compound & space group & system & method & workfunction [eV] & experiment \\
\hline
titanium iridium silicide (TiIrSi$_2$) & P2$_1$/m, No. 11 & (010) surface, film thickness 4.0 Å & DFT (PBE) & 4.72 & - \\
Au & Im-3m & (110) surface, 9.2 Å film & DFT (LDA) & 5.60 & Au (fcc, Fm-3m): work function = 5.37 eV ((110) face) \\